Simulation summary

Ge4S3Se5 (space group C2), (100) surface, 5.1 Å film | PBE | surface energy 0.12 J/m²
trigonal GeSi$_2$C$_3$ (space group P3m1, no. 156) | PBE0@PBE | theoretical widest gap near the Fermi level 2.807 eV | theoretical gap between filled and empty levels 2.807 eV
monoclinic ordered W$_{0.5}$Mo$_{0.5}$Te$_2$ (space group P2$_1$/m, no. 11), Bi replacing W, 1 in 4 | r²SCAN | density of states within about 0.4 eV of the Fermi level 0.394 states/eV per atom
monoclinic In$_5$GaAs$_6$ (space group Cm, no. 8) | PBE (remark: without LO-TO splitting) | highest zone-center phonon frequency 222 cm⁻¹
trigonal ScCu$_2$InO$_4$ (space group P$\bar{3}$m1, no. 164), Cl replacing O (site 1 of 2), 1 in 16 | PBEsol | theoretical widest gap near the Fermi level 0.748 eV | theoretical gap between filled and empty levels 0.000 eV
cubic CsB$_3$H$_3$ (space group Fm$\bar{3}$m, no. 225) | PBEsol | volume 15.0 Å³ per atom [experimental value: volume = 15.62 Å³/atom (diffraction)]
tetragonal Ta$_2$VC$_3$(110) (space group I4/mmm, no. 139), 8.7 Å film | PBEsol | mean distance to the nearest neighbour 2.065 Å | distance between the film's outermost nuclei 6.649 Å | shortest distance between two atoms 1.940 Å
rhombohedral aluminum carbide(11$\bar{2}$0), 6.7 Å film | rev-vdW-DF2 | ionization potential 4.96 eV